First-principles data

According to HSEsol, trimagnesium diborate (Mg₃(BO₃)₂) (Pnnm, #58) has a static relative permittivity of 7.0. In the lab, it shows a static permittivity of 7.2 (powder, microwave dielectric measurement).

At the G₀W₀@r2SCAN, plus r2SCAN's shift by spin-orbit coupling level, Pb₃(B₃O₇)(NO₃) (Pnma, #62) (r2SCAN-optimized structure) shows a theoretical VBM–CBM gap of 5.71 eV.

According to hybrid DFT (HSE06), HfGeO4 (I41/a) has a c33 of 340 GPa, a c44 of 84.3 GPa and a c66 of 116 GPa.

According to B3LYP, Reuss's bound, as under hydrostatic pressure, PbFeO(BO₃) (Pnma, #62) has a B0 of 48 GPa.

According to vdW-DF2, calcite (calcium carbonate) has a lattice parameter a of 5.083 Å and a unit cell dimension c of 17.189 Å. In experiments on it, a = 4.99, c = 17.04 Å (calcite).

At the r2SCAN0 level, ZB indium(III) arsenide shows a θD of 263 K. As measured, it has a Debye temperature of 249 K (sphalerite).

According to r2SCAN with independent particles and G0W0's gap, where absorption reaches 1 per μm, Li2GeO3 (Cmc21) (on the r2SCAN structure) has a theoretical optical band gap energy of 7.13 eV. Experimentally, Li2GeO3 (Cmc21) has an optical gap of 6.0 eV.

According to vdW-DF3-opt2, cubic caesium silver antimony chloride has a formation energy of -1.48 eV/atom.

According to vdW-DF-cx, cubic boron monophosphide has a shear modulus of a randomly oriented polycrystal of 161 GPa, an aggregate Young's modulus of 364 GPa, an orientation-averaged Poisson's ratio of 0.132, a c11 of 339 GPa, a c12 of 77.7 GPa and a c13 of 77.7 GPa. Measurements on it find a shear modulus of 136 GPa, a Young's modulus of 362 GPa (polycrystal, nanoindentation), a Poisson's ratio of 0.19, a C11 of 315 GPa (cubic, single crystal, 298 K) and a C12 of 100 GPa (zincblende, 298 K, Brillouin scattering).

According to LAK, zircon-type lutetium orthophosphate (I4₁/amd, #141) has a formation energy of -3.27 eV/atom. Measurements on it find a formation enthalpy of -1956 kJ/mol (powder, 298.15 K, oxide-melt solution calorimetry).

According to HSEsol, PrPt (Pnma, #62) has a lattice parameter a of 7.287 Å, a lattice parameter b of 4.615 Å and a unit cell dimension c of 5.687 Å.

According to r2SCAN+U, orthorhombic samarium orthochromite has a lattice parameter a of 5.534 Å, a lattice parameter b of 7.648 Å and a unit cell dimension c of 5.350 Å. Experiment gives it a = 5.501, b = 7.645, c = 5.368 Å (polycrystal, 295 K, powder X-ray diffraction, on the paper's own axes).

At the r2SCAN+D4 level, B2 YRh (Pm-3m) shows a local spin moment on Rh of 0.00 μ_B.

According to HSE06+D3, trigonal caesium nitrate has a formation energy of -1.08 eV/atom. Experiment gives it a formation enthalpy of -121.14 kcal/mol (298 K).

At the mBJ level, orthorhombic dibarium silicate (Pnma, #62) (r2SCAN-optimized structure) shows a theoretical VBM–CBM gap of 6.07 eV.

At the DFT (PBE) level, iron(II) pyroborate (Fe₂B₂O₅) (P1̄, #2) (remark: in its own antiferromagnetic order) shows a magnetization M of 0.00 μ_B/atom.